DFT results

r2SCAN meta-GGA gives orthorhombic Au4HfScSi2 (No. 38) a density of 12.71 g cm⁻³, a nearest-neighbor distance averaged over all atoms of 2.606 Å, a lattice parameter a of 6.986 Å, a unit cell dimension b of 4.027 Å, a lattice constant c of 9.914 Å and a mean bond length between the Au site and its 3 nearest neighbours of 2.578 Å.
GGA-PBEsol predicts that monoclinic BaO8Ta3 (No. 11) has a density of 7.428 g cm⁻³, a nearest-neighbor distance averaged over all atoms of 1.921 Å, a lattice parameter a of 8.036 Å, a unit cell dimension b of 5.866 Å, a lattice constant c of 8.208 Å and a lattice angle β of the conventional cell of 111.0 deg.
Experimentally, Nb3Pt (Pm-3n) has a density of 11.5 g/cm³ and a = 5.153 Å. r2SCAN meta-GGA gives A15 Nb3Pt (Pm-3n) a density of 11.38 g cm⁻³, a nearest-neighbor distance averaged over all atoms of 2.662 Å, a lattice parameter a of 5.171 Å and a mean bond length between the Nb site and its 14 nearest neighbours of 3.005 Å.
r2SCAN meta-GGA gives Hf2SnSiO8 (Imm2) a density of 7.835 g cm⁻³, a nearest-neighbor distance averaged over all atoms of 1.906 Å, a lattice parameter a of 6.542 Å, a unit cell dimension b of 6.636 Å, a lattice constant c of 6.168 Å and a mean bond length between the Hf site and its 6 nearest neighbours of 2.068 Å.
r2SCAN meta-GGA predicts that orthorhombic GeIr3Ni2Si4 (No. 38) has a density of 10.38 g cm⁻³, a nearest-neighbor distance averaged over all atoms of 2.408 Å, a lattice parameter a of 2.783 Å, a unit cell dimension b of 3.646 Å, a lattice constant c of 27.70 Å and a mean bond length between the Ir site and its 14 nearest neighbours of 2.959 Å.
GGA-PBEsol predicts that monoclinic Al2CoCu2Ir (No. 12) has a density of 9.620 g cm⁻³, a nearest-neighbor distance averaged over all atoms of 2.451 Å, a lattice parameter a of 9.265 Å, a unit cell dimension b of 2.959 Å, a lattice constant c of 5.673 Å and a lattice angle β of the conventional cell of 106.4 deg.
GGA-PBEsol predicts that rhombohedral Ag3In4 (No. 166) has a density of 8.855 g cm⁻³, a nearest-neighbor distance averaged over all atoms of 2.871 Å, a lattice parameter a of 3.247 Å, a lattice constant c of 48.24 Å and a mean bond length between the In site and its 12 nearest neighbours of 3.145 Å.
r2SCAN meta-GGA gives monoclinic C2Cr2MoNb (No. 6) a density of 7.645 g cm⁻³, a nearest-neighbor distance averaged over all atoms of 2.026 Å, a lattice parameter a of 4.624 Å, a unit cell dimension b of 2.944 Å, a lattice constant c of 5.077 Å and a lattice angle β of the conventional cell of 95.15 deg.
r2SCAN meta-GGA predicts that Mo5CuAl4 (P4/mmm) has a density of 7.273 g cm⁻³, a nearest-neighbor distance averaged over all atoms of 2.699 Å, a lattice parameter a of 2.699 Å, a lattice constant c of 20.41 Å and a mean bond length between the Mo site and its 12 nearest neighbours of 2.763 Å.
r²SCAN+D3(BJ) gives trigonal MoSe7TeW3 (No. 156) a density of 8.719 g cm⁻³, a nearest-neighbor distance averaged over all atoms of 2.545 Å, a lattice parameter a of 3.325 Å, a lattice constant c of 26.42 Å and a mean bond length between the Mo site and its 6 nearest neighbours of 2.607 Å.
Experimentally, Ca2Sn (Pnma) has a density of 3.47 g/cm³ (single crystal, 273 K) and a = 7.975, b = 5.044 Å (experimental column, on the paper's own axes). r2SCAN meta-GGA predicts that Ca2Sn (Pnma) has a density of 3.440 g cm⁻³, a nearest-neighbor distance averaged over all atoms of 3.205 Å, a lattice parameter a of 7.932 Å, a unit cell dimension b of 5.072 Å, a lattice constant c of 9.544 Å and a mean bond length between the Sn site and its 10 nearest neighbours of 3.480 Å.
As measured, ZrTe (P63/mmc) has a = 3.953, c = 6.647 Å (NiAs type, 298 K). r2SCAN meta-GGA predicts that NiAs-type zirconium monotelluride (No. 194) has a density of 7.526 g cm⁻³, a nearest-neighbor distance averaged over all atoms of 2.932 Å, a lattice parameter a of 3.763 Å, a lattice constant c of 7.874 Å and a smallest separation between any zirconium atom and another atom of 2.932 Å.
r2SCAN meta-GGA predicts that tetragonal AgInMgRu (No. 111) has a density of 8.530 g cm⁻³, a nearest-neighbor distance averaged over all atoms of 2.778 Å, a lattice parameter a of 6.548 Å, a lattice constant c of 6.321 Å and a mean bond length between the Ru site and its 12 nearest neighbours of 2.927 Å.
r2SCAN meta-GGA gives Mg4Sn3 (Immm) (at 1 GPa) a density of 4.711 g cm⁻³, a nearest-neighbor distance averaged over all atoms of 3.107 Å and a change in cell volume of -1.940 %.
GGA-PBEsol gives orthorhombic Cu7Pt5 (No. 65) a density of 15.02 g cm⁻³, a nearest-neighbor distance averaged over all atoms of 2.581 Å, a lattice parameter a of 5.293 Å, a unit cell dimension b of 15.91 Å, a lattice constant c of 3.728 Å and a mean bond length between the Pt site and its 12 nearest neighbours of 2.666 Å.
r²SCAN+rVV10 predicts that monoclinic SSe7Ti3Zr (No. 8) has a density of 5.000 g cm⁻³, a nearest-neighbor distance averaged over all atoms of 2.541 Å, a lattice parameter a of 25.08 Å, a unit cell dimension b of 3.596 Å, a lattice constant c of 6.225 Å and a lattice angle β of the conventional cell of 104.2 deg.
r²SCAN+rVV10 predicts that monoclinic FeI4Li (No. 10) (spins alternating (100) planes) has a density of 4.950 g cm⁻³ and a nearest-neighbor distance averaged over all atoms of 2.784 Å.
Experimentally, SrTiO3 (isometric, Pm-3m) has a density of 5.13 g/cm³ (single crystal). r2SCAN meta-GGA predicts that SrTiO3 (I4/m) has a density of 4.311 g cm⁻³, a nearest-neighbor distance averaged over all atoms of 1.943 Å, a lattice parameter a of 12.30 Å, a lattice constant c of 3.739 Å and a mean bond length between the Sr site and its 5 nearest neighbours of 2.500 Å.
r2SCAN meta-GGA gives rhombohedral AlCoF6 (No. 148) a density of 3.725 g cm⁻³, a nearest-neighbor distance averaged over all atoms of 1.817 Å, a lattice parameter a of 4.895 Å, a lattice constant c of 12.88 Å and a mean bond length between the Al site and its 6 nearest neighbours of 1.804 Å.
HSE06 hybrid DFT predicts that rhombohedral MgPbSSe (No. 160) (R3m order with 25% unlike pairs) has a density of 6.111 g cm⁻³, a nearest-neighbor distance averaged over all atoms of 2.804 Å, a lattice parameter a of 4.004 Å and a lattice constant c of 80.45 Å.
r2SCAN meta-GGA gives monoclinic Ag2BaPbSSe3 (No. 8) a density of 6.222 g cm⁻³, a nearest-neighbor distance averaged over all atoms of 2.695 Å, a lattice parameter a of 8.385 Å, a unit cell dimension b of 10.27 Å, a lattice constant c of 6.472 Å and a lattice angle β of the conventional cell of 127.4 deg.
HSE06 hybrid DFT gives triclinic As2BrClSr4 (No. 2) a density of 4.012 g cm⁻³, a nearest-neighbor distance averaged over all atoms of 3.083 Å, a lattice parameter a of 8.895 Å, a unit cell dimension b of 8.944 Å and a lattice constant c of 8.968 Å.
rev-vdW-DF2 gives FeTe3 (P21/m) a density of 7.363 g cm⁻³, a nearest-neighbor distance averaged over all atoms of 2.631 Å, a lattice parameter a of 6.241 Å, a unit cell dimension b of 3.526 Å, a lattice constant c of 9.398 Å and a mean bond length between the Fe site and its 8 nearest neighbours of 2.745 Å.
r²SCAN+D3(BJ) gives rhombohedral CNb2Se2 (No. 166) a density of 6.825 g cm⁻³, a nearest-neighbor distance averaged over all atoms of 2.391 Å, a lattice parameter a of 3.319 Å, a lattice constant c of 27.22 Å and a mean bond length between the Se site and its 3 nearest neighbours of 2.617 Å.